r²SCAN+rVV10 gives Fe(SCN)2 (#12) a volume of 16.4 Å³/atom. In the lab, it shows a volume of 16.92 Å³/atom (10 K, diffraction).
r²SCAN+rVV10 predicts that CuZn2GaTe4 (Pmn21) has a volume of 27.5 Å³/atom.
r²SCAN+rVV10 gives MgAlPSe (Pmn21) a volume of 23.0 Å³/atom.
r²SCAN+rVV10 predicts that Nd2O2(CN2) (#164) has a volume of 15.6 Å³/atom.
HSEsol predicts that Cs2HfI6 (#225) has a volume of 43.2 Å³/atom. As measured, it has a volume of 43.46 Å³/atom (diffraction).
DFT-r2SCAN gives D019 WIr3 a volume of 14.4 Å³/atom. Experimentally, it has a volume of 14.35 Å³/atom (diffraction).
DFT-r2SCAN predicts that Nb9B2C8 (#166) has a volume of 10.9 Å³/atom.
r²SCANh gives alpha-GeTe a volume of 28.1 Å³/atom. In experiments on GeTe (Fm-3m), the volume is 27.27 Å³/atom (diffraction).